Computed values

At the DFT (PBEsol) level, Ba3SrCd2S6 [Cm] (remark: without LO-TO splitting) shows a top zone-centre optical mode of 269 cm^-1.
At the r2SCAN meta-GGA level, MgTaRu2 [Fm-3m] (remark: without LO-TO splitting) shows a top zone-centre optical mode of 333 cm^-1.
According to SevenNet-l3i5 (machine-learned potential), Ca4N2ClI [R-3m] (remark: without LO-TO splitting) has a top zone-centre optical mode of 402 cm^-1.
According to DFT (PBEsol), CaMgSbH [P4/nmm] (on the lattice of CaMgBiH) (remark: without LO-TO splitting) has a top zone-centre optical mode of 750 cm^-1.
At the PET-OMat-S (machine-learned potential) level, Ag2SiSe3 [P21/c] ([010] axis strained by -3.6%, remaining dimensions unchanged) (remark: without LO-TO splitting) shows a top zone-centre optical mode of 447 cm^-1.
At the PET-MAD-S 1.6 (machine-learned potential) level, Cu2Ga2STe3 [C2] (remark: without LO-TO splitting) shows a top zone-centre optical mode of 292 cm^-1.
At the GFN1-xTB (tight binding) level, ordered Sn0.6Si0.3Ge0.1 [R3m] (remark: without LO-TO splitting) shows a top zone-centre optical mode of 373 cm^-1.
At the r2SCAN meta-GGA level, Pt5Ag [P4/mmm] (remark: without LO-TO splitting) shows a top zone-centre optical mode of 185 cm^-1.
According to r2SCAN meta-GGA, NbMo5 [Cmmm] (remark: without LO-TO splitting) has a top zone-centre optical mode of 272 cm^-1.
According to HSE06 hybrid DFT, ThSi2-type YSi2 [I41/amd] (under uniaxial strain of +3% in the [100] direction) (remark: without LO-TO splitting) has a top zone-centre optical mode of 437 cm^-1.
At the r2SCAN meta-GGA level, Mn5Hg3S8 [P3m1] (remark: not the ground state; without LO-TO splitting) shows a top zone-centre optical mode of 321 cm^-1.
According to HSE06 hybrid DFT, NaMoTl2F6 [Fm-3m] (remark: without LO-TO splitting) has a top zone-centre optical mode of 525 cm^-1.
According to r2SCAN meta-GGA, B2 PtAl [Pm-3m] (remark: without LO-TO splitting) has a top zone-centre optical mode of 223 cm^-1.
At the HSE06 hybrid DFT level, Ta5W [P4/mmm] (remark: without LO-TO splitting) shows a top zone-centre optical mode of 175 cm^-1.
According to DFT (PBEsol), Al4BNP4 [R3m] (remark: without LO-TO splitting) has a top zone-centre optical mode of 709 cm^-1.
At the SevenNet-l3i5+D3(BJ) (machine-learned potential) level, BaHfAs2O8 [C2/m] (remark: without LO-TO splitting) shows a top zone-centre optical mode of 913 cm^-1.
According to PET-OMat-S+D3(BJ) (machine-learned potential), Sb2O3 [P21/c] ((010)-plane biaxial strain: -2.4%) (remark: without LO-TO splitting) has a top zone-centre optical mode of 616 cm^-1. In the lab, unstrained Sb2O3 (Pccn) shows a highest zone-centre phonon of 683.3 cm⁻¹ (powder, Raman).
According to PET-OMat-S (machine-learned potential), BaY2Ag3 [P4/mmm] (remark: without LO-TO splitting) has a top zone-centre optical mode of 133 cm^-1.
According to DFT (PBEsol), BaCuZn3 [I4mm] (remark: without LO-TO splitting) has a top zone-centre optical mode of 166 cm^-1.
At the r2SCAN meta-GGA level, Pb2SnSTe2 [P3m1] (at 1.5 GPa) (remark: without LO-TO splitting) shows a top zone-centre optical mode of 183 cm^-1.
At the DFT (PBEsol) level, spinel MgV2O4 [Fd-3m] (+1.6% uniaxial strain along [001], other dimensions held) (remark: not the ground state; without LO-TO splitting) shows a top zone-centre optical mode of 658 cm^-1.
At the r2SCAN meta-GGA level, hexagonal diamond Si [P63/mmc] (+1% uniaxial strain along [0001], other dimensions held) (remark: without LO-TO splitting) shows a top zone-centre optical mode of 510 cm^-1. Experimentally, unstrained Si (4-layer polytype, P63/mmc) has a highest zone-centre phonon of 516 cm⁻¹ (powder, Raman at room temperature).
At the DFT (PBEsol) level, BeCdGe2P4 [I-4] (remark: without LO-TO splitting) shows a top zone-centre optical mode of 535 cm^-1.
At the PET-OMAD-S+D3(BJ) (machine-learned potential) level, ordered SrS0.5Te0.5 [P4/mmm] (keeping the Ba2STe lattice) (remark: without LO-TO splitting) shows a top zone-centre optical mode of 137 cm^-1.
At the MACE-MPA-0 (machine-learned potential) level, Rh2CoAl4 [R-3m] (remark: without LO-TO splitting) shows a top zone-centre optical mode of 326 cm^-1.
At the DFT (PBEsol) level, Rh3Zn2Sb [P-3m1] (+3% uniaxial strain along [11-20]) (remark: without LO-TO splitting) shows a top zone-centre optical mode of 213 cm^-1.
At the DFT (PBEsol) level, Cs2ZnGeTe4 [I-42m] (keeping the Cs2ZnSnTe4 lattice) (remark: without LO-TO splitting) shows a top zone-centre optical mode of 225 cm^-1.
At the PET-MAD-S 1.6 (machine-learned potential) level, chalcopyrite ZnSnN2 (remark: without LO-TO splitting) shows a top zone-centre optical mode of 655 cm^-1.
According to MACE-MPA-0 (machine-learned potential), Ga5Al3N7As [P3m1] (remark: without LO-TO splitting) has a top zone-centre optical mode of 753 cm^-1.
At the SevenNet-0 (machine-learned potential) level, FeRuRhGe [F-43m] (remark: without LO-TO splitting) shows a top zone-centre optical mode of 216 cm^-1.
At the SevenNet-l3i5+D3(BJ) (machine-learned potential) level, Mg2Hg2Se3Te [P3m1] ((0001)-plane biaxial strain: +2%) (remark: without LO-TO splitting) shows a top zone-centre optical mode of 282 cm^-1.
According to PET-OMAD-S (machine-learned potential), Au5Sn [C2] (remark: without LO-TO splitting) has a top zone-centre optical mode of 140 cm^-1.